Computed values

crystal & symmetry & system & functional & remark & result & experimental value \\
\hline
V2Nb2CN & No. 156 & - & r2SCAN & - & mean density of states in a window of roughly ±0.2 eV centred on E_F 0.465 states/eV per atom & - \\
CAl4Cl6O & No. 160 & at 1 GPa & PET-OMAD-S+D3(BJ) (machine-learned potential) & - & mean atomic volume 22.5 Å3/atom & - \\
C7H8S & No. 4 & - & DD-PBE0 & - & calculated lowest direct band-gap energy E_dir 6.303 eV & - \\
NbWAl10 & P312 & - & HSE06 & without LO-TO splitting & highest Γ-point phonon frequency 400 cm⁻¹ & - \\
In4GaScAs6 & No. 25 & - & r2SCAN & - & E_form -0.50 eV atom⁻¹ & - \\
Ti6NiIn & No. 200 & at 1.5 GPa & PET-OMat-S (machine-learned potential) & - & mean atomic volume 16.3 Å3/atom & - \\
Ni2In3 & P-3m1 & -0.75% uniaxial strain along [11-20] & PBEsol & - & mean density of states in a window of roughly ±0.2 eV centred on E_F 0.332 states/eV per atom; energy relative to the unstrained structure 0.346 meV/atom; σ (uniaxial, tension positive) -0.907 GPa & - \\
Pb2SnBeTe4 & No. 12 & - & PBEsol & - & mean atomic volume 28.8 Å3/atom & - \\
Te (tellurium) & No. 152 & +2.4% [0001] uniaxial strain & PBEsol+D3 & doubtful: it relaxed to a cell whose proportions differ from the given one's by over 8% & mean atomic volume 31.0 Å3/atom & unstrained Te (P3121): volume = 33.94 Å³/atom (diffraction) \\
MoPd & No. 221 & - & HSE06 & doubtful: it includes the strain energy of another functional's geometry & ΔE relative to Pmma 577.4 meV/atom & - \\
SrLa3Mg4 & No. 139 & - & HSE06 & - & calculated band gap 0.00 eV & - \\
Cs2RbFeF6 & No. 87 & ferromagnetic (001) sheets with alternating magnetization & r2SCAN & doubtful: it includes the strain energy of another functional's geometry & ΔE relative to the FM-initialized calculation 1.26 meV per Fe atom & - \\
TiFeSn & No. 194 & - & PET-OMat-S (machine-learned potential) & - & lowest ω_opt(Γ) (< 0 if imaginary) -100.5 cm⁻¹ & - \\
GeAs2Te4 & No. 166 & biaxially strained by +1% in the (0001) plane & HSE06 & - & calculated lowest direct band-gap energy E_dir 0.473 eV & - \\
MgHfNi4 & No. 216 & biaxially strained by -2.4% in the (001) plane & HSE06 & - & mean density of states in a window of roughly ±0.2 eV centred on E_F 0.390 states/eV per atom & - \\
SrPbCuO2F2 & No. 63 & - & r2SCAN+rVV10 & - & mean atomic volume 14.5 Å3/atom & - \\